Formula, Symmetry, Theory, Remark, Result, measured
rhombohedral cesium germanium bromide, R3m, DFT-HSE06, -, cell volume per atom 38 Å^3/atom, -
kagome-staircase nickel orthovanadate, -, LAK, -, spin moment of nickel 1.67 Bohr magnetons, "ordered moment 2.28 μB (single crystal, for Ni, 0.1 K, single-crystal neutron diffraction)"
K3Cr2P3S12, P2_1/c, vdW-DF3-opt2, it relaxed far from the starting structure, cell volume per atom 25 Å^3/atom, volume 25.68 Å³/atom (diffraction)
Ti2InC, P6_3/mmc, r2SCAN0, without LO-TO splitting, top zone-centre optical mode 654 cm-1, -
cubic CsPbCl3, Pm-3m, RPBE, -, isotropic modulus of rigidity 8.67 GPa; E_iso 22.5 GPa; isotropic transverse contraction ratio 0.295; single-crystal elastic constant C11 39.1 GPa; single-crystal elastic constant C12 7.9 GPa; single-crystal elastic constant C13 7.9 GPa, "shear modulus 5.67 GPa (cubic perovskite, single crystal, 323 K, isotropic Hill average from single-crystal elastic constants, ultrasonic pulse), Poisson's ratio 0.373 (cubic perovskite, 323 K, Hill average of single-crystal constants, pulse ultrasonic elastic constants)"
K2ZnSn2Se6, P4/ncc, HSE06+D3, -, heat of formation -0.8 eV/atom, -
Zr2Ga, I4/mcm, r2SCAN+rVV10, -, cohesion energy 5.54 eV/atom, -
PbBi2S4, Pnma, rVV10, -, cell volume per atom 26 Å^3/atom, volume 25.03 Å³/atom (diffraction)
chalcopyrite cadmium silicon arsenide, I-42d, r2SCAN+D3, -, a 5.889 Å; lattice parameter c 10.869 Å, "a = 5.884, c = 10.882 Å (chalcopyrite, 298 K)"
scheelite-type barium tungstate, -, revPBE+D3, -, high-frequency dielectric constant ε_∞ 3.38, -
orthorhombic tungsten ditelluride, -, BEEF-vdW, without LO-TO splitting, top zone-centre optical mode 230 cm-1, -
USi2 (uranium disilicide), I4_1/amd, BEEF-vdW, -, spin moment of uranium 2.04 Bohr magnetons, -
NaIn(TeO3)2, Pbca, vdW-DF-cx, -, heat of formation -1.4 eV/atom, -
413 MAX phase AlTi4N3, -, optB88-vdW, -, compression modulus 200 GPa, "bulk modulus 216 GPa (powder, synchrotron X-ray diffraction in a diamond anvil cell to 55 GPa)"
monoclinic chromium(II) sulfide, -, BLYP, -, calculated min. direct gap 0.21 eV, -
LiIO3, P63, DFT-r2SCAN, -, heat of formation -1.0 eV/atom, formation enthalpy -120.31 kcal/mol (298 K)